DFT results

N12 predicts that a neutral arsenic antisite on the palladium site in La2PdAs2 (P6_3/mmc) (30 atoms per supercell) has a D(E) averaged from about 0.4 eV below to about 0.4 eV above EF of 0.331 states/eV per atom.
r2SCAN predicts that CaPb2Te3(11-20) (P-3m1) (t_film = 11.3 Å) has a surface energy σ of 0.5 J m-2.
LDA gives a sulfur-on-arsenic substitution (site 2 of 4) in ordered GaAs0.625Sb0.375 (P-4) (1 of 10 replaced) a calculated energy gap between occupied and unoccupied states of 0.000 eV.
PBEsol predicts that TiTa2Nb2C4 (Cm) has a ΔEf of -0.7 eV atom⁻¹.
PBEsol+DMFT predicts that MnFe5Sn2 (Amm2) has a largest persistent d-electron local moment in the paramagnet of 2.662 Bohr magnetons and a maximum instantaneous local moment of a d shell of 3.061 Bohr magnetons.
HLE17 gives SrRh2Ga2(100) (P4/nmm) (t_film = 4.3 Å) (remark: doubtful) a D(E) averaged from about 0.2 eV below to about 0.2 eV above EF of 0.324 states/eV per atom.
HSE06 gives LaTaN2O(010) (P2_1/m) (t_film = 5.8 Å) a calculated direct band gap of 3.385 eV. In the lab, bulk LaTaN2O (alloy, Imma) shows a band gap of 2.0 eV (optical measurement).
BLYP predicts that the (101) surface of Ti3FeIr2 (P4/mmm) (11.2 Å film) (remark: doubtful: it includes the strain energy of another functional's geometry) has a surface energy σ of 2.1 J m-2.
HISS predicts that BaAl2Te4(101) (P4/nbm) (t_film = 13.1 Å) (remark: doubtful: it includes the strain energy of another functional's geometry) has a surface energy σ of 0.5 J m-2.
LDA predicts that a copper-on-palladium substitution (next to 3 Co and 9 Pd) in Co2PdNi (P3m1) (25% Cu doping) (remark: doubtful: the average over energy may be far from the value at the Fermi level itself, and can even change the other way) has a D(E) averaged from about 0.4 eV below to about 0.4 eV above EF of 1.124 states/eV per atom.
SevenNet-0 (machine-learned potential) gives La2NiSb (Pnma) a K0 of 56 GPa.
PET-OMat-S (machine-learned potential) predicts that the (100) surface of Mn2Fe5Co (I4mm) (9.8 Å film) has a surface energy σ of 2.5 J m-2.
SCAN gives antifluorite dimagnesium carbide(110) (t_film = 11.5 Å) (remark: doubtful: it includes the strain energy of another functional's geometry) a surface energy σ of 1.5 J m-2.
PBEsol gives W6Mo (I4/mmm) (remark: without LO-TO splitting) a highest phonon wavenumber at q = 0 (without LO–TO splitting) of 241 cm⁻¹.
HSE12 predicts that a (110) film of TaPt (about 9 Å thick ({11-22} on the underlying hexagonal axes), with Pd for the outermost Pt) has a D(E) averaged from about 0.2 eV below to about 0.2 eV above EF of 0.441 states/eV per atom.
HSE06 gives a neutral H interstitial in La2Pd3AlSi4 (P-4m2) (40-atom cell, from the pure elements) (remark: doubtful: it includes the strain energy of another functional's geometry) an E_form of 0.6 eV.